{"formula": "Pt8Pd2ZnHg", "sg": "I4/mmm, #139", "case": "in the unit cell of Pt8Ni2ZnHg", "xc": "DFT-HSE06", "calculated VBM–CBM gap [eV]": 0.0}
{"formula": "InGa2AlP4", "sg": "R3m", "xc": "M08-HX", "calculated VBM–CBM gap [eV]": 3.8}
{"formula": "GeSSe", "sg": "I212121, #24", "xc": "DFT-HSE06", "calculated VBM–CBM gap [eV]": 2.9}
{"formula": "KTaO3 (potassium metatantalate)", "sg": "Cmmm, #65", "xc": "RS-DDH", "calculated VBM–CBM gap [eV]": 4.2, "observed": "KTaO3 (Pm-3m): band gap 3.6 eV (powder, diffuse reflectance absorption spectroscopy)"}
{"formula": "AuIrSe2", "sg": "R-3m, #166", "xc": "LC-ωPBE", "calculated VBM–CBM gap [eV]": 6.1}
{"formula": "WCuSe2", "sg": "P63mc, #186", "xc": "HISS", "calculated VBM–CBM gap [eV]": 0.0}
{"formula": "Hg3S2Te", "sg": "I-4m2, #119", "xc": "DFT-HSE06", "calculated VBM–CBM gap [eV]": 0.0}
{"formula": "Ta2TiSi3C6", "sg": "P3m1", "xc": "DFT (LDA)", "calculated VBM–CBM gap [eV]": 0.0}
{"formula": "ordered Sn0.125Si0.875", "sg": "Cm, #8", "case": "(001) biaxial strain, ε_∥ = +1.6%, ε_⊥ = 0", "xc": "GW (G₀W₀@HSE06)", "calculated VBM–CBM gap [eV]": 1.0}
{"formula": "Co2RhAl3", "sg": "Cmmm", "xc": "HISS+SOC", "calculated VBM–CBM gap [eV]": 0.0}
{"formula": "Cd3Zn2S4Se", "sg": "R3m, #160", "case": "-1.5% [11-20] uniaxial strain", "xc": "PBE0+SOC", "calculated VBM–CBM gap [eV]": 2.2}
{"formula": "Na2InYI6", "sg": "R3", "case": "on the lattice of Na2InBiI6", "xc": "DD-PBE0", "calculated VBM–CBM gap [eV]": 4.2}
{"formula": "LiHSe (lithium hydroselenide)", "sg": "Ama2, #40", "xc": "PBE0", "calculated VBM–CBM gap [eV]": 4.5}
{"formula": "Si4C3Ge", "sg": "I-42m", "xc": "DFT-HSE06", "calculated VBM–CBM gap [eV]": 0.8}
{"formula": "TiGa", "sg": "Pnma, #62", "xc": "DFT-PBEsol", "calculated VBM–CBM gap [eV]": 0.0}
{"formula": "Ag3CuIn2", "sg": "Pm, #6", "case": "[001]–[010] shear strain: +0.75%", "xc": "DFT-r2SCAN", "calculated VBM–CBM gap [eV]": 0.0}
{"formula": "full-Heusler NbFe2Al", "xc": "vdW-DF", "calculated VBM–CBM gap [eV]": 0.3}
{"formula": "CaRh3InGe", "sg": "P-6m2", "xc": "LDA (VWN)", "calculated VBM–CBM gap [eV]": 0.0}
{"formula": "TiHg2Cu3", "sg": "P-3m1, #164", "xc": "DFT-r2SCAN", "calculated VBM–CBM gap [eV]": 0.0}
{"formula": "BiTeF", "sg": "P3m1, #156", "xc": "rVV10", "calculated VBM–CBM gap [eV]": 1.0}
{"formula": "Zr2ZnIn", "sg": "Cmmm", "xc": "MS0", "calculated VBM–CBM gap [eV]": 0.0}
{"formula": "Ir2RhCu", "sg": "P4mm", "xc": "DFT-PBEsol", "calculated VBM–CBM gap [eV]": 0.0}
{"formula": "Na2PtSe2", "sg": "Cmc21, #36", "xc": "MN12-SX", "calculated VBM–CBM gap [eV]": 1.9}
{"formula": "Pb4HgSSe4", "sg": "R3m, #160", "xc": "WC", "calculated VBM–CBM gap [eV]": 0.5}
{"formula": "MgNb2Rh3", "sg": "P4/mmm, #123", "xc": "DFT-r2SCAN", "calculated VBM–CBM gap [eV]": 0.0}
{"formula": "Al2TiO5 (dialuminium titanium pentaoxide)", "sg": "Cmcm, #63", "case": "in the unit cell of Sc2TiO5", "xc": "HISS", "calculated VBM–CBM gap [eV]": 5.2}
{"formula": "CdAsS2Br", "sg": "C2/m, #12", "xc": "revPBE0", "calculated VBM–CBM gap [eV]": 2.5}
{"formula": "TlSnF3", "sg": "R-3, #148", "xc": "DFT (LDA)", "calculated VBM–CBM gap [eV]": 2.7}
{"formula": "Ti6SeO5", "sg": "P-62m, #189", "case": "biaxial ε_∥ = +2%, (10-10) plane", "xc": "DFT-r2SCAN", "calculated VBM–CBM gap [eV]": 0.0}
{"formula": "AgCu2Sn", "sg": "Ama2, #40", "xc": "DFT-PBEsol", "calculated VBM–CBM gap [eV]": 0.0}
{"formula": "Li3HF2", "sg": "Immm, #71", "xc": "RS-DDH", "calculated VBM–CBM gap [eV]": 9.5}
{"formula": "K3LaBr6", "sg": "C2/m, #12", "xc": "DFT-r2SCAN", "calculated VBM–CBM gap [eV]": 4.5}